First-principles data

Compound; Symmetry; Case; Functional; Remark; Result; observed
Ga3Np; P4/mmm; -; PBEsol+SOC; not the ground state; "mean density of states in a window of roughly ±0.4 eV centred on E_F 1.522 states/eV per atom; maximum local spin moment 3.023 Bohr magnetons; magnitude of the largest atomic orbital magnetic moment 3.008 Bohr magnetons"; Ga3Np (Pm-3m): ordered moment = 1.5 μB (for Np, Mössbauer spectroscopy)
Ta3Hf2Cr3C8; P2/m; under uniaxial strain of +4.5% in the [001] direction; BEEF-vdW; -; "mean density of states in a window of roughly ±0.4 eV centred on E_F 0.549 states/eV per atom; spin polarization near E_F 22.35 %; maximum local spin moment 1.882 Bohr magnetons"; -
Au3FeC6N6; P-31m; -; GGA-PBEsol; -; "mean density of states in a window of roughly ±0.4 eV centred on E_F 0.465 states/eV per atom; spin polarization near E_F -14.40 %; maximum local spin moment 0.202 Bohr magnetons"; -
Ni2PtMnW2; P4mm; under biaxial strain of +1.6% in the (100) plane, other dimensions fixed; HSE; -; "mean density of states in a window of roughly ±0.4 eV centred on E_F 0.431 states/eV per atom; spin polarization near E_F 4.26 %; maximum local spin moment 4.091 Bohr magnetons"; -
Cu3CaSi2; C2/m; -; BEEF-vdW; -; mean density of states in a window of roughly ±0.4 eV centred on E_F 0.403 states/eV per atom; -
Pt3Co; Pm-3m; FM configuration; AM05; -; "mean density of states in a window of roughly ±0.4 eV centred on E_F 1.345 states/eV per atom; spin polarization near E_F -42.61 %; maximum local spin moment 1.875 Bohr magnetons"; Pt3Co (Pm-3m): ordered moment = 1.64 μB (for Co, polarized neutron diffraction)
Zn10PdNi; Imm2; -; vdW-DF3-opt1; -; mean density of states in a window of roughly ±0.4 eV centred on E_F 0.282 states/eV per atom; -
InAg2Gd; P4/mmm; P4/mmm-type order, 67% pairs of dissimilar atoms; GGA-PBEsol; -; "mean density of states in a window of roughly ±0.4 eV centred on E_F 1.082 states/eV per atom; spin polarization near E_F -44.40 %; largest normal-mode wavenumber at the simulation cell's Brillouin-zone center 141.8 cm-1; maximum local spin moment 7.147 Bohr magnetons; ΔE relative to the Fm-3m configuration 156.2 meV/atom"; -
Hf5ScN6; C2/m; 4 GPa; BEEF-vdW; -; mean density of states in a window of roughly ±0.4 eV centred on E_F 0.271 states/eV per atom; -
Ru6TaHf2Sc3; Cmmm; -; r2SCAN+rVV10; -; mean density of states in a window of roughly ±0.4 eV centred on E_F 0.329 states/eV per atom; -
Pd3Ni3Ta2Mg4; P4/mmm; -; r2SCAN+rVV10; -; mean density of states in a window of roughly ±0.4 eV centred on E_F 0.503 states/eV per atom; -
Ni3PdPt3Fe7; P4mm; -; PBEsol+SOC; -; "mean density of states in a window of roughly ±0.4 eV centred on E_F 0.861 states/eV per atom; maximum local spin moment 2.802 Bohr magnetons; magnitude of the largest atomic orbital magnetic moment 0.063 Bohr magnetons"; -
PtCoSe4; C2/m; -; HSE; -; mean density of states in a window of roughly ±0.4 eV centred on E_F 0.242 states/eV per atom; -
ordered Ta0.5Nb0.5W0.5Mo0.5; P4/nmm; -; DFT-LDA; -; mean density of states in a window of roughly ±0.4 eV centred on E_F 0.735 states/eV per atom; -
Ti3WSe8; P-6m2; -; HSE06+D3(BJ); -; mean density of states in a window of roughly ±0.4 eV centred on E_F 0.178 states/eV per atom; -
Nb7C2N5; Immm; Immm-type order, 29% pairs of dissimilar atoms; GGA-PBEsol; -; "mean density of states in a window of roughly ±0.4 eV centred on E_F 0.461 states/eV per atom; energy measured from that of the Immm ordering with an unlike-pair fraction of 48% 7.622 meV/atom"; -
Ti2VSi3C6; P3m1; under uniaxial strain of +1% in the [11-20] direction; GGA-PBEsol; -; "mean density of states in a window of roughly ±0.4 eV centred on E_F 0.310 states/eV per atom; E_strained − E_unstrained 1.005 meV/atom; uniaxial normal stress (compression negative) 2.894 GPa"; -
Al5Co2; P63/mmc; -0.8% (11-20) biaxial strain; GGA-PBEsol; -; "mean density of states in a window of roughly ±0.4 eV centred on E_F 0.284 states/eV per atom; E_strained − E_unstrained 1.557 meV/atom; avg. in-plane stress (+ = tension) -2.289 GPa"; -
RhIrMn3Se8; Cm; -; DFT-LDA; not the ground state; "mean density of states in a window of roughly ±0.4 eV centred on E_F 0.609 states/eV per atom; spin polarization near E_F -23.46 %; maximum local spin moment 3.962 Bohr magnetons"; -
Sn2AuPdNi8; P-1; 5 GPa; WC; -; mean density of states in a window of roughly ±0.4 eV centred on E_F 1.285 states/eV per atom; -
ReMoNb2Se8; P3m1; -3% (0001) biaxial strain; rev-vdW-DF2; -; mean density of states in a window of roughly ±0.4 eV centred on E_F 0.578 states/eV per atom; -
Ni3PdPt4Pb4; I4mm; +3% biaxial strain in the (100) plane, other dimensions held; GGA-PBEsol; -; "mean density of states in a window of roughly ±0.4 eV centred on E_F 0.889 states/eV per atom; E_strained − E_unstrained 23.36 meV/atom; avg. in-plane stress (+ = tension) 6.466 GPa"; -
Ruddlesden–Popper V2Sr3O7; I4/mmm; under uniaxial strain of +3.6% in the [100] direction; BEEF-vdW; -; "mean density of states in a window of roughly ±0.4 eV centred on E_F 0.372 states/eV per atom; spin polarization near E_F 61.93 %; maximum local spin moment 0.853 Bohr magnetons"; -
Co; P4132; -4.5% (110) biaxial strain; GGA-PBEsol; -; "mean density of states in a window of roughly ±0.4 eV centred on E_F 1.057 states/eV per atom; spin polarization near E_F -56.80 %; maximum local spin moment 1.712 Bohr magnetons; E_strained − E_unstrained 60.25 meV/atom; avg. in-plane stress (+ = tension) -20.83 GPa"; unstrained Co (phase not stated): ordered moment = 1.71 μB (for Co, spin moment, 3d plus 4s, neutron diffraction)